- RbAg3Te2 (space group P-3m1): DFT-HSE06 theoretical smallest direct gap 2.919 eV
- RbSrH2F (space group P4/mmm): DFT-PBEsol volume 21.2 Å³ per atom
- Lu3InS (space group Pm-3m), keeping the Sc3InS lattice: DFT-PBEsol density of states within about 0.2 eV of the Fermi level 0.363 states/eV per atom, Drude plasma energy (mean over directions) 3.671 eV, resistivity times mean free path, ρλ (mean over directions) 20.53 10⁻¹⁶ Ω m²
- potassium dititanate (K2Ti2O5) (space group C2/m): DD-r²SCANH theoretical band gap 6.62 eV
- Ba2AuCu (space group R3m), -1.2% uniaxial deformation along [1-100]: DFT-r2SCAN (remark: without LO-TO splitting) top optical phonon 139 cm⁻¹
- ordered Rb3Au2Br0.5Cl0.5 (space group I4/mmm): BEEF-vdW volume 38.3 Å³ per atom
- CsAgCdTe2 (space group I-4m2): DFT-r2SCAN lowest optical phonon at the zone centre (negative if imaginary) 25.38 cm⁻¹, mean electronic relative permittivity 6.232, long-wavelength refractive index (mean over directions) 2.496
- ordered PtS0.75Se0.75Te0.5 (space group P3m1): MVS (remark: doubtful: the gap is so narrow that the bands may be crossed or inverted) theoretical band gap 0.11 eV
- CsCuC2 (space group P4/mmm): HISS+SOC (remark: without LO-TO splitting) top optical phonon 2090 cm⁻¹ [measured: CsCuC2 (P42/mmc): highest zone-centre phonon = 1945 cm⁻¹ (powder, Raman)]
- LaTiTaO6 (space group P-31c): DFT-r2SCAN energy of formation -3.46 eV per atom
- 1T-hafnium(IV) selenide, +1.6% uniaxial deformation along [1-100]: HSE06+D3 volume 25.8 Å³ per atom
- Sn2GeSi5 (space group Cmm2): DFT-HSE06 (remark: without LO-TO splitting) top optical phonon 466 cm⁻¹